| crystal | symmetry | system | functional | remark | result | measured |
|---|---|---|---|---|---|---|
| orthorhombic Ti₂ZrNbGe₂Si₆ | C222, orthorhombic | (010) biaxial strain, ε∥ = +1.6%, ε⊥ = 0 | PBEsol | - | density of states within about 0.4 eV of the Fermi energy 0.300 states/eV per atom; ⟨σ∥⟩ (tension positive) 5.012 GPa | - |
| tetragonal BaSrW₂O₈ | I-4, tetragonal | - | PET-OMat-S (machine-learned potential) | - | average volume per atom 17 A^3/atom | - |
| rhombohedral SnSi₆C₇ | R3m, rhombohedral | P = 2 GPa | PBE | - | orientationally averaged effective hole mass (harmonic average) 0.622 mₑ | - |
| SiC | R-3m | +0.8% uniaxial strain along [11-20] | MEAM (force field) | without LO-TO splitting | maximum zone-center phonon frequency (no LO-TO splitting) 1509 cm^-1 | unstrained SiC (3-layer polytype, F-43m): highest zone-centre phonon = 795 cm⁻¹ (Raman) |
| ilmenite CdSnO₃ | - | - | HSE06 | - | calculated smallest valence-to-conduction band gap at the same k-point 2.825 eV | band gap = 3.07 eV (ilmenite) |
| tetragonal ScPb₂BiO₆ | P4/mmm, tetragonal | - | PBEsol | - | formation energy from the elements -1.6 eV per atom | - |
| tetragonal SrMnSbF | P4/nmm, tetragonal | under uniaxial strain of +3% in the [001] direction | PBEsol | - | net magnetization 0.0 μ_B/atom | - |
| cubic Li₂AgSb | Fm-3m, cubic | - | RPBE | doubtful: differences from other cells or methods may come from unequal k-meshes, smearings or other settings | elastic constant C11 38.36 GPa; elastic constant C12 40.58 GPa; elastic constant C44 38.40 GPa | - |